DFT results

Calculations on Gd2FeSbO7 in Imma with r2SCAN+U (remark: the magnetic order is undecided) yield a magnetic moment of 0.0 μB/atom.

Calculations on BPH in P3m1, no. 156 with r²SCAN yield a magnetic moment of 0.0 μB/atom.

Calculations on AgZn6AlTe2S6 in Pmn21 with derived from HSE06, and from the study of doping limits (r2SCAN, against HSE06's band edges) yield a span between the two doping limits of 0.85 eV.

With r²SCAN, we obtain for Ba2AgReO6 in I4/m, no. 87 an electron self-trapping energy of 0.47 eV and a depth of the self-trapped electron's level of 1.15 eV.

With r2SCAN+rVV10, we obtain for BiSiS3 in R-3, no. 148 a volume of 24 Å³/atom.

With r2SCAN, against HSE06's band edges, we obtain for Mg at the Al position in BeAl10Si5C4N12 in P3m1, no. 156 a defect's acceptor level, above the valence-band top of 0.84 eV, a defect's deepest level, from the nearer band edge of 0.84 eV, a peak energy of the acceptor's emission of 2.81 eV and a defect's classical barrier to capture of 3.13 eV.

With r²SCAN, we obtain for HoCuO2 in P21/c a volume of 14 Å³/atom.

With r²SCAN, we obtain for FeHfTe in F-43m, no. 216 a formation energy of -0.3 eV/atom.

Calculations on RhPt5Cu2Al2(115) in Amm2, no. 38 with r²SCAN yield a surface energy of 1.8 J/m2.

With r²SCAN, we obtain for LiAgCu2I4 in I-42m a shear modulus of 9 GPa and a Young's modulus of 24 GPa.

With r²SCAN, we obtain for SrGa2SeS3 in Fddd a formation energy of -1.3 eV/atom.

With r2SCAN+rVV10, we obtain for potassium heptafluoroprotactinate(V) in C2/c, no. 15 a volume of 15 Å³/atom. Experiment gives it a volume of 15.44 Å³/atom (diffraction).